DFT-PBEsol gives orthorhombic Co4 La1 Y3 (Imm2) a bulk modulus K of 86 GPa. DFT-HSE06 gives hexagonal Ge1 Ir1 Ti1 (P-6m2) (-1.5% uniaxial strain parallel to [0001]) a calculated band-gap energy of 0.00 eV. In experiments on unstrained Ge1 Ir1 Ti1 (Pnma), the band gap is 0 eV (a metal, no gap). DFT-r2SCAN predicts that rhombohedral Ba1 La2 O6 Sn1 (R3) has a mass per unit volume of 6.188 g/cc, an average nearest-neighbor distance of 2.204 Å, a cell parameter a of 6.101 Å, a lattice parameter c of 15.73 Å and an average Ba-site bond length (6 nearest neighbors) of 2.708 Å. DD-PBE0 gives trigonal Mg1 S4 Se2 Zn5 (P3m1) ((0001) plane strained biaxially by +1%) a calculated band-gap energy of 2.95 eV. r2SCAN+rVV10 predicts that WTe3Se8 (R-3m) has an electronic density of states near the Fermi level (within about 0.4 eV) of 0.352 states/eV per atom and a frequency of the highest optical mode at Γ in the computed cell of 216.2 cm^-1. DFT-PBEsol predicts that orthorhombic In2 N3 Sc1 (Imm2) has a CBM effective mass of 0.25 m0. MACE-MPA-0 (machine-learned potential) predicts that tetragonal Al4 Cu3 Pt1 (P4/mmm) has a volume per atom of 13.6 Å³ per atom. r2SCAN+D3(BJ) predicts that rhombohedral Mg1 O3 Zr1 (R-3c) has a heat of formation of -3.32 eV/atom.